Calculated properties

crystal; symmetry; case; functional; cell volume per atom [Å3/atom]; observed
iron diboride; P6/mmm, #191; -; PET-OMat-S (machine-learned potential); 7.3; volume 8.12 Å³/atom (diffraction)
cubic scandium nitride; -; -; DFT-PBEsol; 11.2; volume 11.46 Å³/atom (diffraction)
RbNaCO3; P3m1, #156; [0001] axis strained uniaxially by -0.5%; PET-OMAD-S (machine-learned potential); 15.7; -
titanium monoselenide; Pm-3m, #221; -; DFT-PBE; 16.7; TiSe (P63/mmc): volume 17.06 Å³/atom (diffraction)